DFT results

L1₂-ordered Pt₃Ag, (110) biaxial strain, ε = +1.5% / r²SCAN / volume 15.9 Å³/atom; vs experiment: unstrained Pt3Ag (Pm-3m): volume 14.83 Å³/atom (diffraction)
ordered Hf₀.₂₅Zr₀.₂₅Ti₀.₅N (space group Cmmm), (001) biaxial strain, ε = +3% / GGA-PBE / volume 11.4 Å³/atom
CdBiO₂Cl (space group Cmcm) / MACE-MPA-0 (machine-learned potential) / volume 19.2 Å³/atom; vs experiment: CdBiO2Cl (P21/m): volume 18.65 Å³/atom (293 K, diffraction)
L10 CoNi (space group P4/mmm) / MEAM (force field) / volume 11.0 Å³/atom
B82 Ni₂In / GGA-PBEsol / volume 13.5 Å³/atom; vs experiment: volume 13.56 Å³/atom (diffraction)
3C-SiC (space group F-43m), +3.6% uniaxial strain along [110] / Tersoff (force field) / volume 10.4 Å³/atom; vs experiment: unstrained SiC (F-43m): volume 10.35 Å³/atom (diffraction)
Sr₂RuNbO₆ (space group I4/m), (001) biaxial strain, ε = -1.6% / r²SCAN / volume 12.3 Å³/atom
ordered Ge₀.₁₂₅Si₀.₈₇₅ (space group P3m1) / GFN1-xTB (tight binding) / volume 22.3 Å³/atom
CaCr2PAs (space group P3m1), at 4 GPa / PET-OMat-S (machine-learned potential) / volume 17.1 Å³/atom
Fe6CoPt (space group P4/mmm), +1% biaxial strain in the (001) plane / EAM (force field) / volume 11.6 Å³/atom
ordered Mg₀.₅Zn₀.₅O (space group Cm), uniaxial strain ε = +1.2% along [010] / r²SCAN / volume 11.9 Å³/atom
B1 NaCl / DFT-LDA / volume 20.6 Å³/atom; vs experiment: volume 22.19 Å³/atom (diffraction)
ScGa (space group Pm3̄m) / r²SCAN / volume 18.7 Å³/atom; vs experiment: ScGa (Cmcm): volume 19.98 Å³/atom (diffraction)
ordered In₀.₅Ga₀.₅Sb (space group P3m1) / MACE-MPA-0 (machine-learned potential) / volume 32.9 Å³/atom
ordered Ga₀.₈Al₀.₂As₀.₂P₀.₂Sb₀.₆ (space group Cm), uniaxial strain ε = -1.5% along [001] / GGA-PBE / volume 26.4 Å³/atom
Ti4AlGeC2 (space group P-6m2), +1.2% biaxial strain in the (0001) plane / PET-OMat-S (machine-learned potential) / volume 14.0 Å³/atom
ordered Cd₀.₇₅Hg₀.₂₅S₀.₇₅Se₀.₂₅ (space group P3m1) / GGA-PBE / volume 27.2 Å³/atom
h-BN (space group P6₃/mmc), initial structure: P63/mmc / DFT-LDA / volume 8.7 Å³/atom; vs experiment: volume 9.04 Å³/atom (diffraction)
CaO₂ (space group I4/mmm) / PET-OMat-S (machine-learned potential) / volume 12.8 Å³/atom
CuPt-ordered GaP₀.₅As₀.₅ / GGA-PBE / volume 22.2 Å³/atom
Co₃Cu₂ (space group C2/m), (100) biaxial strain, ε = -0.8% / GGA-PBEsol / volume 10.8 Å³/atom
ReLi2Cl6 (space group R-3) / DFT-LDA (remark: not the ground state) / volume 19.1 Å³/atom
ordered Ta₀.₅Nb₀.₅WMo (space group Amm2), uniaxial strain ε = +1% along [010] / GGA-PBEsol / volume 16.2 Å³/atom
HfVS₄ (space group P4̄m2) / PET-OMat-S (machine-learned potential) / volume 18.9 Å³/atom
W4PtSi7 (space group Amm2), at 4 GPa / GGA-PBEsol / volume 13.5 Å³/atom
ordered PbZr₀.₅Ti₀.₅O₃ (space group P4mm), ordered, space group P4mm, 67% unlike pairs / GGA-PBE / volume 14.3 Å³/atom
CuScW2O8 (space group P2) / SevenNet-0 (machine-learned potential) / volume 11.9 Å³/atom
RuRh (space group C2), 16 GPa / GGA-PBEsol / volume 12.9 Å³/atom
W₅Ge₃ (space group P6₃/mcm), (0001) biaxial strain, ε = +2.25% / GGA-PBEsol / volume 15.5 Å³/atom
VNbO4 (space group Cmmm), +0.8% biaxial strain in the (001) plane / PET-OMat-S (machine-learned potential) / volume 11.7 Å³/atom
cubic SrTiO₃, (001) biaxial strain, ε = +1% / r²SCAN / volume 12.2 Å³/atom; vs experiment: unstrained SrTiO3 (Pm-3m): volume 11.91 Å³/atom (diffraction)
ordered K₀.₅Na₀.₅ZnF₃ (space group Fm3̄m), 9 GPa / GGA-PBE / volume 12.4 Å³/atom